Calculated properties

Q: What does DFT-HSE06 give for LiPt2 in Fd-3m?
A: The heat of formation is -0.48 eV atom⁻¹.

Task: estimate the DFT (LDA) result for monoclinic CsCrP2S7 in C2.
Answer: largest local spin magnetic moment μ_spin 2.909 μ_B

Task: estimate the DFT-PBEsol result for monoclinic HfAsO4F in C2/m (remark: doubtful).
Answer: electron effective mass m* 0.84 m_0

Task: estimate the HSE06+D3 result for monoclinic SrBi2O4 in C2/m (-3% (100) biaxial strain).
Answer: calculated E_g (direct) 4.053 eV, strain energy E_s 10.43 meV per atom and average in-plane stress (tensile positive) -2.609 GPa

Q: What does PET-OMat-S (machine-learned potential) give for rhombohedral HgCdSeTe in R3m (remark: without LO-TO splitting)?
A: The highest-frequency Γ mode without LO–TO splitting is 162 cm-1.

Task: estimate the SevenNet-l3i5+D3(BJ) (machine-learned potential) result for Sn3SiO8 in C222.
Answer: lowest zone-centre optic mode frequency (negative when imaginary) 67.21 cm-1

Task: estimate the MACE-MPA-0 (machine-learned potential) result for Ag5Al6 in Immm (remark: doubtful: it relaxed to a cell whose proportions differ from the given one's by over 8%).
Answer: bulk elastic modulus 76 GPa

Q: What does PET-MAD-S 1.6 (machine-learned potential) give for tetragonal BaAg2SiSe4 in I-42m?
A: The C44 is 15.18 GPa, the isotropic Poisson ratio (VRH) is 0.345, the v_L (polycrystal) is 3.391 km/s, the S-wave velocity of the polycrystalline material is 1.649 km/s and the Debye temperature from elastic wave velocities is 185.6 K.

Task: estimate the DFT-r2SCAN result for rhombohedral La4CuAg2Ga in R-3m.
Answer: N(E) within ~0.2 eV of E_F 0.876 states/eV per atom

Q: What does HSE06+D3 give for orthorhombic CH4N2Se in Pnma (constrained to the CH4N2S lattice)?
A: The calculated E_g (direct) is 4.062 eV.

Task: estimate the rVV10 result for triclinic C4H5IN2O in P-1 (at a pressure of 8 GPa).
Answer: electron effective mass m* 2.09 m_0

Q: What does Stillinger-Weber (force field) give for 4H-ZnS in P63mc (under uniaxial strain of -1% in the [1-100] direction)?
A: The strain energy E_s is 0.404 meV per atom and the applied uniaxial stress (σ > 0 for tension) is -0.678 GPa.

Task: estimate the PBEsol+D3(BJ) result for trigonal InGaS2 in P3m1.
Answer: electron effective mass m* 0.18 m_0

Q: What does rVV10 give for C4H10N2O4 in P212121 (at 8 GPa) (remark: without LO-TO splitting)?
A: The highest-frequency Γ mode without LO–TO splitting is 3454 cm-1.

Q: What does vdW-DF-C09 give for monoclinic Sn2PTeSe3 in C2 (remark: doubtful: it includes the strain energy of another functional's geometry)?
A: The heat of formation is -0.17 eV atom⁻¹.

Q: What does r2SCAN+rVV10 give for trigonal W3S2Se4 in P3m1 (under uniaxial strain of +0.5% in the [11-20] direction)?
A: The average volume per atom is 20.4 A^3/atom.

Q: What does HISS give for Sc2LiGa2 in P4/mbm?
A: The N(E) within ~0.2 eV of E_F is 0.544 states/eV per atom.

Q: What does PET-OMat-S (machine-learned potential) give for MnFe2CoNi in Fmm2?
A: The heat of formation is 0.05 eV atom⁻¹.

Q: What does DFT-HSE06 give for KMg4As3 in R-3m?
A: The calculated band-gap energy is 1.54 eV.

Experimentally, U2Rh2Sn (P4/mbm) has a = 7.534 Å (X-ray diffraction).
Task: estimate the DFT-PBEsol result for U2Rh2Sn in P4/mbm.
Answer: a 7.531 Å, c 3.484 Å, mass per unit volume 13.46 g/cc, mean nearest-neighbor separation 2.762 Å, shortest U–neighbor distance in the first coordination shell 2.721 Å and longest center-to-vertex distance in the U coordination polyhedron 2.885 Å

Task: estimate the LMBJ result for orthorhombic CsSr2BiO5 in Immm (constrained to the RbSr2BiO5 lattice) (remark: doubtful).
Answer: hole eff. mass (directional harmonic avg.) 3.506 m_0

Q: What does ωB97X give for monoclinic Co2P2O7 in P21/c?
A: The calculated band-gap energy is 10.19 eV.

Task: estimate the SCAN result for Hg8SSe7 in P3m1 (on the lattice of Cd8SSe7).
Answer: calculated band-gap energy 0.00 eV

Task: estimate the PBEsol+DMFT result for rhombohedral Ca3NiTiO6 in R-3c.
Answer: long-time d-shell moment in the paramagnet (maximum over sites) 1.884 μ_B and largest instantaneous d-shell magnetic moment 1.924 μ_B

In experiments on GeS2 (I-42d), the volume is 22.88 Å³/atom (diffraction).
Task: estimate the r2SCAN+D3(BJ) result for CdI2-type GeS2.
Answer: average volume per atom 19.6 A^3/atom

Q: What does BEEF-vdW give for tetragonal HfCoGa5 in P4/mmm?
A: The N(E) within ~0.2 eV of E_F is 0.379 states/eV per atom.

Q: What does PET-OMat-S (machine-learned potential) give for trigonal Rb3BiAs6Se12 in P-3?
A: The average volume per atom is 33.1 A^3/atom.

Q: What does r2SCAN+D3(BJ)-ATM give for hexagonal CsRbNaAs in P63mc (at a pressure of 2 GPa)?
A: The electron effective mass m* is 0.19 m_0.

Task: estimate the DFT-PBEsol result for Fe3Cu4 in R3 (+4.5% biaxial strain in the (10-10) plane).
Answer: c 6.449 Å, mass per unit volume 8.441 g/cc, mean nearest-neighbor separation 2.425 Å, shortest Cu–neighbor distance in the first coordination shell 2.445 Å, longest center-to-vertex distance in the Cu coordination polyhedron 2.652 Å and out-of-plane strain normal to (10-10) -3.041 %

Experiment gives Hf3Ge2 (P4/mbm) a band gap of 0 eV (metallic, no gap).
Q: What does DFT-r2SCAN give for Hf3Ge2 in P4/mbm?
A: The calculated band-gap energy is 0.00 eV.

Task: estimate the r2SCAN+rVV10 result for V3Al in P63/mmc.
Answer: average volume per atom 13.8 A^3/atom

Q: What does rVV10 give for trigonal V2Re2STe7 in P3m1?
A: The net spin moment is 0.26 μB per atom.